Simulation summary

Y2V2AlSb [Amm2] by PBE (remark: not the ground state) → DOS within ~0.2 eV of E_F 0.956 states/eV per atom, spin polarization ratio near the Fermi energy -4.54 %, highest spin moment of any atom 1.300 Bohr magnetons
tetragonal ordered AlAs0.5Sb0.5 [P-4m2] by LDA → V/N 25.3 A^3/atom
rutile GeO2 [P42/mnm] by LDA → calculated energy gap 1.51 eV; vs expt.: band gap = 4.68 eV (rutile, 10 K, optical absorption)
tetragonal CoPt6Si [P4/mmm] by PBEsol → DOS within ~0.4 eV of E_F 1.028 states/eV per atom, highest spin moment of any atom 2.101 Bohr magnetons